formula; space group; case; method; volume [Å³/atom]; measured
Mn₂Ba₂Sb₂O; No. 194; +2% equibiaxial strain in (0001); MACE-MPA-0 (machine-learned potential); 29.5; unstrained Mn2Ba2Sb2O (P63/mmc): volume = 27.50 Å³/atom (diffraction)
cuprous tetrachloroaluminate; No. 65; -; DFT-PBE; 23.2; CuAlCl4 (Pna21): volume = 25.06 Å³/atom (293 K, diffraction)